Calculated properties

GaY in Cmcm, #63, -1% strain applied along the [100] axis
functional: HSE06
calculated band gap E_g: 0.00 eV

SnSi8C in R3m, #160
functional: LDA
calculated band gap E_g: 0.00 eV

In4S2Se3Te in Pm, #6
functional: Hartree-Fock
calculated band gap E_g: 5.42 eV

HgI in I4/mmm
functional: rev-vdW-DF2
calculated band gap E_g: 1.15 eV
expt.: band gap 2.37 eV (at 300 K, by optical absorption, on a single crystal)